Ba2PCl (No. 166)
functional: MACE-MPA-0 (machine-learned potential)
volume: 35.8 Å³ per atom
measured: volume 35.15 Å³/atom (diffraction)

ZrSSe (P3m1)
functional: DFT-LDA
volume: 22.4 Å³ per atom

TiS2 (No. 164)
functional: PBE+D3(BJ)
volume: 17.9 Å³ per atom
measured: volume 18.96 Å³/atom (diffraction)

FePtNi (P3m1)
functional: GGA-PBEsol
volume: 12.6 Å³ per atom

TaNb5O15 (No. 1)
functional: r²SCAN
volume: 12.8 Å³ per atom

Cd3SSe2 (Cmc21)
functional: GGA-PBE
volume: 28.5 Å³ per atom

MnCoS2 (No. 164)
functional: GGA-PBEsol
volume: 12.4 Å³ per atom

ordered In0.5Al0.5Sb (No. 160)
functional: GGA-PBE
volume: 33.2 Å³ per atom

LaScTiBiO6 (Pm)
functional: GGA-PBEsol
volume: 14.1 Å³ per atom

chalcopyrite CuGaSe2 (I-42d)
functional: GGA-PBEsol
volume: 21.5 Å³ per atom
measured: volume 21.76 Å³/atom (293 K, diffraction)

Ba2H3NO6 (No. 189)
functional: PBE+D3
volume: 13.3 Å³ per atom
measured: volume 13.09 Å³/atom (150 K, diffraction)

BeZn2SSe2 (No. 156)
functional: GGA-PBEsol
volume: 19.6 Å³ per atom